## CoHf₂Mg (space group F4̄3m, no. 216)
BEEF-vdW results
magnetization M: 0.2 μB/atom

## MgCu2-type Al₂Pu
r²SCAN results
remark: not the ground state
spin polarization P close to the Fermi level: 59.66 %
largest atomic spin magnetic moment: 5.206 μB

## YScNb3C4 (space group Cm), +2.4% biaxial strain in the (001) plane
r²SCAN results
distance from scandium to the furthest atom in its first coordination sphere: 2.439 angstrom
relative change in the (001) interplanar spacing: -1.254 %

## Se₄TiZr (space group P2/m, no. 10)
rev-vdW-DF2 results
E_f: -1.2 eV/atom

## BaCaZn₂ (space group R3m, no. 160)
vdW-DF-cx results
E_f: -0.1 eV/atom

## B2Al3P5 (space group R3m)
r²SCAN results
cell volume per atom: 17 Å3/atom

## Y3Cd2Al7 (space group R-3m)
vdW-DF2 results
cell volume per atom: 21 Å3/atom

## Al₃As₂In₄P₅ (space group R3m, no. 160)
PET-MAD-S 1.6 (machine-learned potential) results
cell volume per atom: 24 Å3/atom

## AgInSn₂Te₄ (space group P2/m, no. 10), (100) plane strained biaxially by +3%
PBEsol results
near-Fermi-level density of states (DOS, window half-width ≈ 0.2 eV): 0.365 states/eV per atom
strain-induced change in total energy: 8.962 meV atom⁻¹
avg. in-plane stress (+ = tension): 1.735 GPa

## CrNaSe₂ (space group P3̄m1, no. 164), 4.5 GPa
PBEsol results
cell volume per atom: 19 Å3/atom
experiment: CrNaSe2 (R-3m) at ambient pressure: volume 20.34 Å³/atom (4 K, diffraction)

## Sc5PSe4 (space group I4/m), at 8 GPa
r²SCAN results
calculated electronic band gap: 0.0 eV

## BaO₆SnV₂ (space group P4/mmm, no. 123)
PBEsol+DMFT results
long-time d-shell moment in the paramagnet (maximum over sites): 0.436 μB
max. instantaneous d moment: 1.594 μB
mass enhancement factor: 1.664

## C₅FeO₅ (space group C2/c, no. 15), (100) biaxial strain, ε∥ = +2.4%, ε⊥ = 0
r2SCAN+D3(BJ) results
remark: doubtful
mh* (harmonic average over directions): 7.065 m_e

## Br₃InK (space group R3̄, no. 148)
r²SCAN results
density ρ: 3.605 g/cm³
mean nearest-neighbour (NN) spacing: 2.878 angstrom
a-axis lattice constant: 8.166 angstrom
unit-cell edge length c: 18.84 angstrom
first-shell ⟨d⟩ at the Br site: 2.706 angstrom

## As₇BiTe₁₂ (space group Pm, no. 6)
HSE06+D3(BJ) results
calculated electronic band gap: 0.5 eV

## CMo₃NRu (space group Imm2, no. 44)
vdW-DF3-opt1 results
remark: doubtful: it includes the strain energy of another functional's geometry
E_f: -0.2 eV/atom

## Au₃CoIn₃Sn (space group Pmm2, no. 25), ↑↓↑↓ spin stacking of (100) planes
PBEsol results
magnetization M: 0.0 μB/atom

## tetragonal P₂Zn₃
r²SCAN results
CBM effective mass: 0.18 m_e

## Nb3PtO8 (space group Cm)
HSE06 results
remark: doubtful: it includes the strain energy of another functional's geometry
E_f: -2.2 eV/atom

## Co₄NiRu (space group C2/m, no. 12), lattice fixed to that of RuIrCo₄
PBEsol results
calculated electronic band gap: 0.0 eV

## CoNi₄Si₃Y₂ (space group P4̄m2, no. 115), lattice fixed to that of Y₂CoNi₄Ge₃
PBEsol results
remark: doubtful
magnetization M: 0.2 μB/atom

## NiSi (space group C2, no. 5)
PBEsol results
cell volume per atom: 11 Å3/atom
experiment: NiSi (Pnma): volume 12.15 Å³/atom (diffraction)

## CF₂Sc₂ (space group R3̄m, no. 166)
RPA@r2SCAN results
E_f: -2.6 eV/atom

## Ge₂O₆SnZn (space group R3, no. 146), ordering with R3 symmetry, 29% of pairs unlike
PBEsol results
cell volume per atom: 11 Å3/atom